Calculated properties

At the r2SCAN+U+rVV10 level, Ge1 Mn2 O5 [No. 2] shows a volume of 10.1 Å³/atom. In experiments on BaGe (Cmcm), the volume is 32.45 Å³/atom (diffraction). According to r²SCAN, barium monogermanide (BaGe) [No. 63] has a volume of 33.1 Å³/atom. At the r²SCAN level, Al2 Co1 Mn4 V1 [No. 160] shows a volume of 13.1 Å³/atom. According to r²SCAN, KTlI2 [I4/mmm] has a volume of 49.5 Å³/atom. In experiments on ZrCl3 (C2/m), the volume is 40.84 Å³/atom (diffraction). According to r2SCAN+rVV10, ZrCl3 [Pmmn] has a volume of 26.4 Å³/atom. According to GGA-PBE, Ce3 Si1 [No. 221] has a volume of 24.1 Å³/atom. At the r2SCAN+U level, CaVF6 [R-3] shows a volume of 15.0 Å³/atom. According to HSEsol, Cu2 La1 Te4 Y1 [No. 12] has a volume of 27.6 Å³/atom. At the r²SCAN level, LiMg2OsH5 [P4/nmm] shows a volume of 8.7 Å³/atom. At the HSE level, Li1 Te2 Y1 [No. 166] shows a volume of 28.5 Å³/atom. According to r2SCAN+rVV10, Be2 Eu1 Ge2 Li2 [No. 166] has a volume of 16.5 Å³/atom. At the r²SCAN level, Co6 H1 [No. 164] shows a volume of 9.7 Å³/atom. At the r²SCAN level, Ge1 Ni3 Pb1 S2 [No. 166] shows a volume of 16.5 Å³/atom. At the r²SCAN level, TaBe2B2 [I4/mmm] shows a volume of 8.6 Å³/atom. According to r2SCAN+rVV10, PdCl3 [R-3c] has a volume of 20.9 Å³/atom. Experimentally, Ba1 S2 Sn1 (P21/c) has a volume of 28.57 Å³/atom (diffraction). According to r2SCAN+rVV10, Ba1 S2 Sn1 [No. 9] has a volume of 29.5 Å³/atom. When K3YV2O8 (P-3m1) is measured, the volume is 16.37 Å³/atom (293 K, diffraction). At the r²SCAN level, K3YV2O8 [P-3m1] shows a volume of 16.3 Å³/atom. At the r²SCAN level, As2 Br1 Cu1 P2 [No. 2] shows a volume of 23.0 Å³/atom. At the r²SCAN level, B1 I4 Tl1 [No. 82] shows a volume of 38.7 Å³/atom. According to r2SCAN+rVV10, Cs1 Fe1 Mn1 S3 [No. 20] has a volume of 25.5 Å³/atom. At the r²SCAN level, Ga5 Sr4 Zn3 [No. 187] shows a volume of 25.4 Å³/atom. Experimentally, PbSiO3 (P2/c) has a volume of 14.93 Å³/atom (diffraction). At the GGA-PBE level, lead(II) metasilicate (PbSiO₃) [No. 62] shows a volume of 16.4 Å³/atom. According to GGA-PBE, BeB2C2 [Pbcm] (no spin) has a volume of 7.9 Å³/atom. At the r2SCAN+rVV10 level, F4 Hg1 Sr1 [No. 26] shows a volume of 13.6 Å³/atom. At the r2SCAN+rVV10 level, Li13 Sb3 Te2 [No. 12] shows a volume of 19.2 Å³/atom. According to r2SCAN+rVV10, Ca1 Cr1 O4 Si1 [No. 22] has a volume of 11.7 Å³/atom. At the r2SCAN+U level, Cs1 F6 Mn2 [No. 62] shows a volume of 16.1 Å³/atom. Experiment gives NaCoF3 (Pnma) a volume of 11.83 Å³/atom (293 K, diffraction). At the r2SCAN+rVV10 level, perovskite NaCoF₃ shows a volume of 11.4 Å³/atom. At the GGA-PBE level, Mg2Co3Cu [P63/mmc] shows a volume of 13.6 Å³/atom. When YbOBr (P4/nmm) is measured, the volume is 19.84 Å³/atom (diffraction). At the r2SCAN+rVV10 level, ytterbium oxide bromide (YbOBr) [No. 129] shows a volume of 19.5 Å³/atom. In the lab, Cs1 Na1 S1 (P4/nmm) shows a volume of 30.43 Å³/atom (diffraction). According to HSE, Cs1 Na1 S1 [No. 129] has a volume of 30.4 Å³/atom. In experiments on RhTe2 (Pa-3), the volume is 22.27 Å³/atom (diffraction). At the r2SCAN+rVV10 level, CdI2-type rhodium ditelluride shows a volume of 24.0 Å³/atom.